Within PBE, ScMn6Ge6 in P6/mmm (+2% uniaxial strain along [1-100]) is found to have a cell volume per atom of 14.3 Å³/atom. In experiments on unstrained ScMn6Ge6 (P6/mmm), the volume is 14.33 Å³/atom (diffraction).

Within rigid-ion Morse (force field), BaSrTi$_2$O$_6$ (BST50) in R3m (under biaxial strain of -2.4% in the (0001) plane) (remark: doubtful) is found to have a strain energy per atom of 18.05 meV/atom and an average in-plane stress (σ$_{xx}$ + σ$_{yy}$)/2 (tensile > 0) of -10.10 GPa.